Computed values

We ran PET-OMat-S (machine-learned potential) on Pd₃Al in P4/mbm, tetragonal and found that its V/N is 14.9 Å^3/atom.
When MgS₂ in Pa-3, cubic is calculated with SevenNet-0 (machine-learned potential), the V/N is 19.7 Å^3/atom.
When BaSb₂ in I4₁/amd, tetragonal is calculated with r2SCAN, the V/N is 33.2 Å^3/atom. As measured, BaSb2 (P21/m) has a volume of 35.13 Å³/atom (diffraction).
When gray tin (Sn) is calculated with r2SCAN, the V/N is 35.4 Å^3/atom. As measured, it has a volume of 34.19 Å³/atom (diffraction).
We ran PBEsol on BaSnF₆ in R-3m, rhombohedral and found that its V/N is 15.0 Å^3/atom.
When CaIrSn in P-62m, hexagonal is calculated with MACE-MPA-0 (machine-learned potential), the V/N is 21.8 Å^3/atom.
When NaSnF₂Br in P2₁/m, monoclinic is calculated with HSE06, the V/N is 21.3 Å^3/atom.
We ran PET-MAD-S 1.6 (machine-learned potential) on SrAgTeF in P4/nmm, tetragonal and found that its V/N is 22.8 Å^3/atom.
We ran PBEsol on BaGe₂ in Cmmm, orthorhombic and found that its V/N is 27.5 Å^3/atom. In the lab, BaGe2 (I41/amd) shows a volume of 27.76 Å³/atom (diffraction).
When Be₂Si₂SbAs₃ in C2, monoclinic is calculated with r2SCAN, the V/N is 20.3 Å^3/atom.
When Au₈ZnAl₂ in P-1, triclinic is calculated with r2SCAN, the V/N is 17.1 Å^3/atom.
We ran MACE-MPA-0 (machine-learned potential) on ZrFe₃B₂ in P6/mmm, hexagonal and found that its V/N is 10.7 Å^3/atom.
When Ir2RhSn4 in P1 is calculated with SevenNet-0 (machine-learned potential), the V/N is 20.5 Å^3/atom.
We ran optB88-vdW on C54 TiGe₂ and found that its V/N is 16.7 Å^3/atom. When it is measured, the volume is 15.97 Å³/atom (diffraction).
When Y₆AsBi₄Sb in C2, monoclinic is calculated with r2SCAN, the V/N is 30.1 Å^3/atom.
When FeCoPd₄Ni₅ in Cm, monoclinic is calculated with PBEsol, the V/N is 12.1 Å^3/atom.
When Hf₄GeC₂P in P-6m2, hexagonal is calculated with PBEsol, the V/N is 15.2 Å^3/atom.
We ran HSE06+D3 on Bi₂Sb₄SeTe₈ in Cm, monoclinic and found that its V/N is 32.5 Å^3/atom.
When Cu2CdGeSe2S2 in Fmm2 is calculated with MACE-MPA-0 (machine-learned potential), the V/N is 22.1 Å^3/atom.
When BaMg₂PNO₈ in P3, trigonal is calculated with HSE06, the V/N is 14.3 Å^3/atom.
We ran HSE06 on LiCNS in Pnma, orthorhombic and found that its V/N is 15.4 Å^3/atom.
When Sc₃InBi₂O₄ in Amm2, orthorhombic is calculated with MACE-MPA-0 (machine-learned potential), the V/N is 18.3 Å^3/atom.
We ran r2SCAN+rVV10 on Mo₂SSe₃ in Pm, monoclinic and found that its V/N is 20.6 Å^3/atom.
When La₃PdPtGe₂ in C2/c, monoclinic is calculated with HSE06, the V/N is 25.5 Å^3/atom.
When TaNbCrRu in P4mm is calculated with MACE-MPA-0 (machine-learned potential), the V/N is 15.4 Å^3/atom.
When Ta₈Pd in I4/mmm, tetragonal is calculated with r2SCAN, the V/N is 17.6 Å^3/atom.
We ran MACE-MPA-0 (machine-learned potential) on VCoGe in Pnma and found that its V/N is 13.0 Å^3/atom.
We ran r2SCAN on Nb₄ZnSi in P4/mcc, tetragonal and found that its V/N is 16.5 Å^3/atom.
When Sc3CuO in Cmcm is calculated with MACE-MPA-0 (machine-learned potential), the V/N is 16.2 Å^3/atom.
When YAuAl in Pnma, orthorhombic is calculated with r2SCAN, the V/N is 20.7 Å^3/atom.
We ran MS-PBEl on NaLiRaSnSe₄ in I-4, tetragonal and found that its V/N is 30.2 Å^3/atom.
We ran MACE-MPA-0 (machine-learned potential) on Cr₅Al₆ in Immm, orthorhombic (remark: not the ground state) and found that its V/N is 14.6 Å^3/atom.